Simulation summary

Task: estimate the PBEsol result for TaVH in Cm.
Answer: DOS within ~0.2 eV of EF 0.614 states/eV per atom and Fermi-surface average of vF 4.527 10⁵ m/s

Task: estimate the PBEsol result for B2 CoTi.
Answer: DOS within ~0.2 eV of EF 1.045 states/eV per atom, Fermi-surface average of vF 3.250 10⁵ m/s and maximum atom-resolved spin moment 0.844 μ_B

Task: estimate the PBE result for B2 RhAl in Pm-3m (at 7.5 GPa).
Answer: DOS within ~0.2 eV of EF 0.261 states/eV per atom and Fermi-surface average of vF 5.760 10⁵ m/s

Q: What does SCAN give for intermetallic LuCuSn in P63mc ((10-10) plane strained biaxially by +1.6%, remaining dimensions unchanged)?
A: The DOS within ~0.2 eV of EF is 0.138 states/eV per atom.

Task: estimate the r2SCAN result for intermetallic DyPtBi in F-43m ((001) plane strained biaxially by +1%, remaining dimensions unchanged) (remark: doubtful: the cells may be in different spin or electronic states, so their differences needn't come from the stated change).
Answer: DOS within ~0.2 eV of EF 0.908 states/eV per atom, Fermi-surface average of vF 1.217 10⁵ m/s, spin polarization ratio near the Fermi energy -79.44 % and maximum atom-resolved spin moment 4.851 μ_B

Q: What does r2SCAN give for L12 Pt3V?
A: The DOS within ~0.2 eV of EF is 0.921 states/eV per atom, the Fermi-surface average of vF is 3.136 10⁵ m/s, the spin polarization ratio near the Fermi energy is 59.33 % and the maximum atom-resolved spin moment is 1.701 μ_B.
In experiments on Pt3V (phase not stated), the ordered moment is 1 μB (for V, 1.7 K, atomically ordered).

Task: estimate the PW91 result for intermetallic Ru3Ni in Pmmm (at p = 5 GPa).
Answer: DOS within ~0.2 eV of EF 1.185 states/eV per atom and Fermi-surface average of vF 3.865 10⁵ m/s

Q: What does PBEsol give for CHf2N3SiTi3 in Imm2 (same cell size and shape as Hf2Zr3SiCN3)?
A: The DOS within ~0.2 eV of EF is 0.382 states/eV per atom.

Task: estimate the MS2 result for β-AlNi (-3% (110) biaxial strain).
Answer: DOS within ~0.2 eV of EF 0.394 states/eV per atom, Fermi-surface average of vF 7.244 10⁵ m/s, strain energy Es 25.25 meV/atom and ⟨σ∥⟩ (tension positive) -13.32 GPa

Q: What does PBE give for intermetallic Ag3Cu3Sn2 in Pmm2 (-1% (001) biaxial strain)?
A: The DOS within ~0.2 eV of EF is 0.270 states/eV per atom.

Q: What does PBEsol give for intermetallic NiPt in Imm2?
A: The DOS within ~0.2 eV of EF is 1.586 states/eV per atom, the spin polarization ratio near the Fermi energy is -46.04 % and the maximum atom-resolved spin moment is 0.769 μ_B.
Experimentally, Ni0.5Pt0.5 (alloy, Fm-3m) has an ordered moment of 0.28 μB (for Ni, magnetic diffuse neutron scattering).

Task: estimate the r2SCAN+rVV10+SOC result for SrNbSbS6 in P312 (-1.5% uniaxial strain along [0001]) (remark: doubtful).
Answer: DOS within ~0.2 eV of EF 0.051 states/eV per atom

Task: estimate the PBEsol result for intermetallic MnCo3 in P63/mmc (remark: doubtful: the run may have ended in a false, metastable or unconverged electronic or spin state).
Answer: DOS within ~0.2 eV of EF 1.622 states/eV per atom, spin polarization ratio near the Fermi energy 45.02 %, maximum atom-resolved spin moment 0.574 μ_B and energy per atom referenced to the Pmmm structure 1.54 meV/atom
Experiment gives Co0.75Mn0.25 (alloy, Fm-3m) an ordered moment of 0.6 μB (for Co, average moment).

Q: What does rSCAN give for a sheet of NbSnSe4?
A: The DOS within ~0.2 eV of EF is 0.459 states/eV per atom.

Q: What does LDA give for intermetallic EuCu in Pm-3m (remark: doubtful)?
A: The DOS within ~0.2 eV of EF is 1.454 states/eV per atom and the spin polarization ratio near the Fermi energy is 46.07 %.

Q: What does LDA give for the zirconium titanium germanide ZrTiGe2 in P-6m2?
A: The DOS within ~0.2 eV of EF is 0.205 states/eV per atom and the Fermi-surface average of vF is 3.910 10⁵ m/s.

Task: estimate the PBEsol result for the hafnium tantalum nitride HfTaN2 in P-6m2 (same cell size and shape as HfWN2).
Answer: DOS within ~0.2 eV of EF 0.436 states/eV per atom and Fermi-surface average of vF 3.952 10⁵ m/s

Task: estimate the WC result for L10 NiFe in P4/mmm (at 3 GPa).
Answer: DOS within ~0.2 eV of EF 0.642 states/eV per atom, Fermi-surface average of vF 4.520 10⁵ m/s, spin polarization ratio near the Fermi energy -20.79 % and maximum atom-resolved spin moment 2.485 μ_B
Experimentally, Fe0.5Ni0.5 (alloy, Fm-3m) at ambient pressure has an ordered moment of 2.6 μB (for Fe, neutron diffraction and magnetometry).

Q: What does PBE give for rock-salt HgTe in Fm-3m?
A: The DOS within ~0.2 eV of EF is 0.569 states/eV per atom and the Fermi-surface average of vF is 8.463 10⁵ m/s.

Q: What does PBEsol give for Ta3Nb2C5 in Cm?
A: The DOS within ~0.2 eV of EF is 0.803 states/eV per atom.

Task: estimate the r2SCAN+D4 result for MgAg in R-3m (-4.5% biaxial strain in the (0001) plane, other dimensions held).
Answer: DOS within ~0.2 eV of EF 0.294 states/eV per atom, Fermi-surface average of vF 11.15 10⁵ m/s, strain energy Es 45.52 meV/atom and ⟨σ∥⟩ (tension positive) -9.848 GPa

Task: estimate the revPBE result for LuO6STi in P312.
Answer: DOS within ~0.2 eV of EF 0.487 states/eV per atom

Task: estimate the PBE+D3(BJ) result for IrTe2 in P-3m1.
Answer: DOS within ~0.2 eV of EF 0.569 states/eV per atom and Fermi-surface average of vF 6.055 10⁵ m/s

Q: What does PBE give for AsBGaSb in Pmm2 (uniaxially strained by -1.5% along [100])?
A: The DOS within ~0.2 eV of EF is 0.079 states/eV per atom, the strain energy Es is 1.681 meV/atom and the σ (uniaxial, tension positive) is -1.558 GPa.